Calculated properties

## orthorhombic TiV2Ga3 intermetallic (Cmmm)
GGA-PBEsol results
B_0: 151 GPa

## rhombohedral magnesium sulfide (MgS) (R3m)
GGA-PBEsol results
volume: 22.6 Å³ per atom
observed: MgS (Fm-3m): volume = 17.61 Å³/atom (diffraction)